DFT results

[r2SCAN+rVV10, with independent particles] NiAs-type TiSb [P63/mmc, no. 194]: film's extinction coefficient k at 193 nm = 2.24, film's refractive index n at 193 nm = 1.30
[strained cells' levels (r2SCAN, without spin-orbit coupling)] ZnMg3Te4 [I-42m, no. 121], temperature: 600, bands: hse06, carriers: electrons, doping: 19: electrons' deformation potential = 3.9 eV
[G0W0@r2SCAN] CoLaSi2 [Cmcm, no. 63]: lifetime of electrons at 2 eV by G0W0 = 8.5 fs, inelastic mean free path of electrons at 2 eV by G0W0 = 3.0 nm, inelastic mean free path of electrons at 5 eV by G0W0 = 0.9 nm, lifetime of holes at 2 eV by G0W0 = 2.6 fs, inelastic mean free path of holes at 2 eV by G0W0 = 0.61 nm
[HSE06] Ga4CdSb4S [R3m, no. 160]: volume = 28.3 Å³/atom
[HSE06] BeZnSe2 [I-42d, no. 122]: lattice thermal conductivity in its best direction at 300 K by the Boltzmann equation in HSE06 = 18.21 W/(m K)
[r2SCAN+rVV10] luzonite-type GaIn3As4 [P-43m, no. 215]: lattice thermal conductivity along a at 300 K by the Boltzmann equation in r2SCAN = 18.07 W/(m K), lattice thermal conductivity along b at 300 K by the Boltzmann equation in r2SCAN = 18.07 W/(m K), lattice thermal conductivity along c at 300 K by the Boltzmann equation in r2SCAN = 18.07 W/(m K), free path beyond which half of the heat is carried at 300 K by the Boltzmann equation in r2SCAN = 286.1 nm, mean lattice thermal conductivity with one isotope of each element at 300 K by the Boltzmann equation in r2SCAN = 18.11 W/(m K), share of the heat-carrying phonons' scattering that is by four-phonon collisions at 300 K by the Boltzmann equation in r2SCAN = 15.4 %; vs experiment: Ga0.25In0.75As (alloy, F-43m): thermal conductivity = 0.08 W/(cm K) (polycrystal, 300 K)
[r2SCAN+rVV10] InHg2Ac [Fm-3m, no. 225]: net moment = 0.00 μB/atom
[r2SCAN+U] Mn2CaO4 [Fddd, no. 70]: bulk modulus = 101 GPa
[r2SCAN+rVV10] Mo2C [P-31m, no. 162]: shear modulus = 157 GPa, Young's modulus = 405 GPa; vs experiment: Mo2C (Pbcn): shear modulus = 139 GPa (ultrasonic pulse-echo); Mo2C (phase not stated): Young's modulus = 534 GPa
[r2SCAN+U] VTiO4 [Amm2, no. 38]: energy of formation = -2.86 eV/atom
[Boltzmann equation in r2SCAN+U] monoclinic MoZnO4: share of the lattice thermal conductivity that is tunnelling between modes at 300 K by the Boltzmann equation in r2SCAN+U = 11.42 %, ratio of the lattice thermal conductivity in r2SCAN+U at 300 K in the best direction to that in the worst = 2.91, lattice thermal conductivity in r2SCAN+U at 300 K in the worst direction = 1.97 W/(m K), mean width of the phonons, as a share of their frequency, in r2SCAN+U at 300 K = 3.0 %, mean lattice thermal conductivity at 300 K by the Boltzmann equation in r2SCAN+U = 3.80 W/(m K)
[r2SCAN] ZrTi2Bi [Cmcm]: net moment = 0.00 μB/atom
[r2SCAN] Ga2Si2O7 [P-1, no. 2]: net moment = 0.00 μB/atom
[r2SCAN] SnPdSm [Pnma, no. 62]: bulk modulus = 95 GPa
[AMSET without the carriers' screening of phonons (r2SCAN's bands fitted to HSE06's, with spin-orbit coupling)] MgZn4Te5 [P3m1]: mobility of electrons at 600 K by AMSET = 199 cm²/(V s), peak power factor with electrons at 600 K by AMSET = 6.0 μW/(cm K²), Seebeck coefficient with 10¹⁹ electrons per cm³ at 600 K by AMSET = -170 μV/K, peak figure of merit with electrons at 600 K for an assumed lattice = 0.26, mobility of electrons at 600 K by AMSET along the second-best axis = 228 cm²/(V s), rate at which polar phonons scatter electrons in the pure crystal at 600 K = 48.5 per ps
[r2SCAN] Ir2Zr4N [Fd-3m, no. 227]: shear modulus = 80 GPa, Young's modulus = 211 GPa
[r2SCAN] CoSrBaN2 [C2/m, no. 12]: computed band gap = 0.43 eV
[r2SCAN] Fe5Tc [P-3m1, no. 164]: density = 8.54 g/cm³, energy above competing phases = 56 meV/atom, cohesive energy = 4.87 eV/atom, states at Fermi level = 0.58 per eV per atom
[r2SCAN+rVV10] Ga4TeSe3 [P63mc, no. 186]: volume = 25.9 Å³/atom
[r2SCAN] InAg [Pm-3m, no. 221]: volume = 20.7 Å³/atom
[rev-vdW-DF2] alpha-quartz BeF2 [P3121, no. 152]: energy of formation = -3.36 eV/atom; vs experiment: formation enthalpy = -1026.8 kJ/mol (quartz type, 298 K)
[r2SCAN+rVV10] LaPd2GeSb [P4/nmm]: rise of the highest Raman-active line for 1% of linear compression = 14.2 cm⁻¹
[DD-r2SCANH with spin-orbit coupling] Bi2S3 [Pnma, no. 62]: computed band gap = 1.39 eV; vs experiment: band gap = 1.3 eV (orthorhombic)
[HSE06, with r2SCAN's spin-orbit correction] Ca2PbO4 [Pbam]: computed band gap in the photodiode = 2.76 eV